hybrid DFT (HSE06) gives LiSrRhF6 (space group P312) a calculated band gap of 4.67 eV.
DFT (r2SCAN) gives NbNiH₃ (space group Cmcm, #63) a bulk modulus of 193 GPa.
DFT (r2SCAN) predicts that Mg4Cu (space group P4/nbm) (along: 0 0 1) has an ideal tensile strength along c of 5.84 GPa and a tensile strain at the peak stress of 22 %.
hybrid DFT (HSE06) predicts that alacranite (As8S9) (space group P2/c) has a calculated band gap of 2.40 eV.
r2SCAN+U predicts that CuCrO4 (space group P-1) has a shear modulus of 27 GPa and a Young's modulus of 61 GPa.
r2SCAN+rVV10 predicts that LiCaSb (space group Pnma) has a shear modulus of 31 GPa and a Young's modulus of 73 GPa.
r2SCAN+U gives MnAs2O4 (space group P42/mbc) a shear modulus of 22 GPa and a Young's modulus of 59 GPa.
hybrid DFT (HSE06) gives AlSiTe3 (space group R-3) a calculated least direct gap of 1.97 eV.
derived from r2SCAN and from diffusion Monte Carlo on cohesion (with LDA's fixed nodes) predicts that 3C-SiC (space group F-43m) has a cohesive energy per volume by diffusion Monte Carlo of 0.627 eV/Å³.
DFT (r2SCAN) gives the ThPd₃ (211) surface (space group Pm-3m, #221) a surface energy of 1.34 J/m2.
G0W0 with the Bethe-Salpeter equation (from r2SCAN) gives Sr₂Hf₃O₈ (space group C2/m, #12) (remark: estimated for the indirect exciton, with the direct one at 6.03 eV) a calculated optical gap by G0W0 and the Bethe-Salpeter equation of 5.81 eV.
the RPA on formation and cohesion (on r2SCAN's orbitals) gives SiP (space group C2/m) a formation energy by the RPA of -0.17 eV per atom and a cohesive energy by the RPA of 4.08 eV per atom. When SiP (Cmc21) is measured, the formation enthalpy is -61.9 kJ/mol (298 K).
optB86b-vdW gives GeSb₄Se₄ (space group P-3m1, #164) a volume of 27.0 Å³/atom.
DFT (r2SCAN) predicts that Mn₅Co₃ (space group P4/mmm, #123) has a volume of 12.2 Å³/atom.
r2SCAN+rVV10 predicts that ErPdSb (space group F-43m) has a shear modulus of 52 GPa and a Young's modulus of 133 GPa. Experiment gives ErPdSb (F-43m) a Young's modulus of 123 GPa (half-Heusler, polycrystal, spark plasma sintered, PEM).
DFT (r2SCAN) predicts that PbAs₂O₆ (space group P-31m, #162) has a shear modulus of 62 GPa and a Young's modulus of 160 GPa.
G₀W₀@r2SCAN gives Cd4Se3S (space group Pmn21) a least direct gap by G0W0 from r2SCAN of 1.90 eV and an excess of the least direct gap over the band gap by G0W0 from r2SCAN of 0.00 eV.
DFT (r2SCAN) gives Ca(SH)₂ (calcium hydrosulfide) (space group P-3m1, #164) a volume of 19.7 Å³/atom.
r2SCAN+rVV10 gives AuInI₄ (space group P2₁/m, #11) a density of 5.58 g/cm³, an energy above competing phases of 59 meV/atom and a cohesive energy of 2.41 eV/atom.
DFT (r2SCAN) predicts that ZrMn₂ (space group P6₃/mmc, #194) has a shear modulus of 80 GPa and a Young's modulus of 182 GPa.
DFT (r2SCAN) gives BaPd₅ (space group P6/mmm, #191) a bulk modulus of 111 GPa.
r2SCAN+rVV10 predicts that InGeSe₃ (space group P-31m, #162) has a net magnetic moment of 0.00 μB/atom.
r2SCAN+rVV10 gives La₂PbTe (space group R-3m, #166) a net magnetic moment of 0.00 μB/atom.
DFT (r2SCAN) gives Sc₃Co₂ (space group C2/m, #12) a density of 4.64 g/cm³, an energy above competing phases of 105 meV/atom, a cohesive energy of 4.44 eV/atom and a states at Fermi level of 0.60 per eV per atom.
DFT (r2SCAN) predicts that Na₂ZnO₂ (space group P2₁/c, #14) has a net magnetic moment of 0.00 μB/atom.
DFT (r2SCAN) predicts that the Bi₅Fe₂O₁₂ (100) surface (space group C2/m, #12) has a surface energy of 0.40 J/m2.
r2SCAN+U gives Ba₂Pb₂CuFeO₆ (space group Pnc2, #30) a largest atomic moment of 3.91 μB, a magnetisation of 0.00 T and a lead of parallel spins over the best other order of -180 meV per magnetic atom.
QSGW predicts that orthorhombic magnesium silicon nitride (space group Pna2₁, #33) has a least direct gap by QSGW of 7.64 eV. Measurements on MgSiN2 (Pna21) find a smallest direct gap of 6.35 eV (film, optical transmittance).
DFT (LDA) predicts that W2C (space group Pbcn) (compare: mixture) has a calculated band gap in LDA of 0.00 eV. In the lab, it shows a band gap of 0 eV (orthorhombic, metallic, no gap).
DFT (r2SCAN) predicts that the (201) face of SrO₂ (strontium peroxide) (space group Immm, #71) has a surface energy of 0.48 J/m2.
hybrid DFT (HSE06) gives CuV₄O₁₁ (space group Cm, #8) (remark: the magnetic order is undecided) a largest atomic moment of 0.76 μB, a magnetisation of 0.06 T and a lead of parallel spins over the best other order of 0.0 meV per magnetic atom.
DFT (r2SCAN) predicts that BaCo₂(AsO₄)₂ (BCAO) (space group R-3, #148) has a formation energy of -1.73 eV/atom.